Compound & Symmetry & Case & Functional & Remark & Computed bandgap energy [eV] & experiment \\
\hline
Mg3B5C & Amm2 & biaxially strained by +2.4% in the (010) plane, cell otherwise fixed & vdW-DF-cx & - & 0.00 & - \\
δ-niobium(III) nitride & - & - & vdW-DF-cx & - & 0.00 & band gap 0 eV (a metal, no gap) \\
rock salt magnesium monosulfide & - & - & PBE & - & 2.79 & - \\
beryllium dichloride (BeCl2) & Fm-3m & - & HSE06@PBE & - & 3.18 & - \\
GaBNP & P3m1 & at 1.5 GPa & LDA & - & 0.00 & - \\
BaAl2ZrO6 & P4/mmm & at 2.5 GPa & HSE06@PBE & - & 3.61 & - \\
Al4TeSe2S & P3m1 & - & PBE+D3(BJ) & - & 0.58 & - \\
SnCdSe2 & - & ultrathin sheet, same cell size and shape as SnHgSe2 & HSE06@PBE & - & 2.26 & - \\
Fe2PtNi & P2/m & under biaxial strain of -0.75% in the (001) plane & RPBE & - & 0.00 & - \\
rock-salt LaSb & Fm-3m & - & LDA+SOC & - & 0.00 & band gap 0 eV (NaCl type, a metal, no gap) \\
ZnCdGaSc3O8 & R3m & - & PBE0+D3(BJ)-ATM & - & 5.07 & - \\
Zn5S2Se3 & I-4m2 & - & HSE06 & - & 2.56 & ZnS0.4Se0.6 (alloy, F-43m): band gap 2.83 eV (film, optical transmittance) \\
niobium monophosphide (NbP) & I4_1md & uniaxial strain ε = +3% along [001] & LDA & - & 0.00 & unstrained NbP (non-centrosymmetric tetragonal, I41md): band gap 0 eV (metallic, no gap) \\
AlSiGeTaO8 & I-4m2 & biaxially strained by +1% in the (001) plane, cell otherwise fixed & HSE06@PBE & - & 5.68 & - \\
beta-trisilicon tetranitride & - & under biaxial strain of -0.8% in the (0001) plane & HSE06@PBE & - & 5.64 & unstrained Si3N4 (amorphous): band gap 5.0 eV (stoichiometric) \\
ZnCdSn2O4 & Amm2 & - & PBE+D3(BJ) & doubtful: so small a gap may close between the k-points & 0.02 & - \\
In3GaTe2Se2 & Cm & uniaxial strain ε = -0.5% along [100] & LDA & doubtful: the gap is so narrow that the bands may be crossed or inverted & 0.12 & - \\
MgHg2CoO4 & Cm & same cell size and shape as MgCd2CoO4 & HSEsol & - & 0.00 & - \\
Zn5S4Se & R3m & uniaxial strain ε = +1% along [0001] & PBEsol & - & 1.48 & - \\
zinc monoselenide (ZnSe) & F-43m & same cell size and shape as ZnS & GW (G0W0 from PBE) & - & 3.15 & unstrained ZnSe (wurtzite, P63mc): band gap 2.8 eV \\
Pb3Si2C & I-4m2 & - & r2SCAN & - & 0.00 & - \\
beta-BiI & C2/m & started as C2/m (form 1) & r2SCAN+D3(BJ) & - & 0.84 & band gap 0.09 eV (ARPES) \\
BiScO3 & R3c & on the lattice of BiFeO3 & WC & - & 3.01 & - \\
SrAl2ZrO6 & R32 & at 16 GPa & HSE06@PBE & - & 5.67 & - \\
9R metallic lithium & - & - & LDA & - & 0.00 & band gap 0 eV (a metal, no gap) \\
HfTa5C6 & C2/m & +2.25% shear deformation between [010] and [001] & PBEsol & - & 0.00 & - \\
GeAl2HfO6 & P4/mmm & - & HSE06@PBE & - & 3.54 & - \\
Ru2RhCo & P2/m & +3.38% shear deformation between [100] and [010] & PBE & - & 0.00 & - \\
ZrCSi2Te8 & P3m1 & - & PBE+D3(BJ) & - & 0.00 & - \\
low quartz (silicon(IV) oxide) & - & under biaxial strain of -1% in the (0001) plane & PBE+D3(BJ) & - & 5.91 & unstrained SiO2 (hexagonal, P3121): band gap 8.9 eV (direct) \\
Sc3InAl2N6 & Cm & +0.75% biaxial strain in the (001) plane & LDA & - & 1.09 & - \\
ScPtNiSi2 & I4mm & same cell size and shape as LaPtNiSi2 & PBEsol & - & 0.00 & - \\